Computed values

crystal; space group; system; theory; result; experiment
c-BN; -; (111) plane strained biaxially by -1%; r2SCAN; "lattice constant a 3.591 Å; density 3.560 g/cm³; mean distance to the nearest neighbour 1.551 Å; shortest distance from N to its first shell of neighbours 1.551 Å; longest distance from N to its first shell of neighbours 1.566 Å; strain normal to the (111) plane 0.158 %"; "unstrained BN (cubic, F-43m): density = 3.49 g/cm³ (polycrystal, compact pressed at 2440 C, no residual graphitic BN, water immersion); unstrained BN (zincblende, F-43m): a = 3.615 Å (298 K)"
trigonal In2AlP2As; P3m1; -; r2SCAN; "lattice constant a 4.122 Å; lattice constant c 10.08 Å; density 4.403 g/cm³; mean distance to the nearest neighbour 2.472 Å; shortest distance from Al to its first shell of neighbours 2.357 Å; longest distance from Al to its first shell of neighbours 2.499 Å"; -
Mg2FeH6; Fm-3m; -; PBEsol; "lattice constant a 6.336 Å; density 2.886 g/cm³; mean distance to the nearest neighbour 1.705 Å; shortest distance from H to its first shell of neighbours 1.552 Å; longest distance from H to its first shell of neighbours 1.552 Å"; a = 6.447 Å (cubic, powder, diffraction), density = 2.74 g/cm³
Zr4P2Se3S; Pm; -0.75% uniaxial strain along [100]; r2SCAN+D3(BJ); "lattice constant a 6.385 Å; lattice constant b 3.723 Å; lattice constant c 9.417 Å; density 5.293 g/cm³; mean distance to the nearest neighbour 2.623 Å; shortest distance from P to its first shell of neighbours 2.621 Å"; -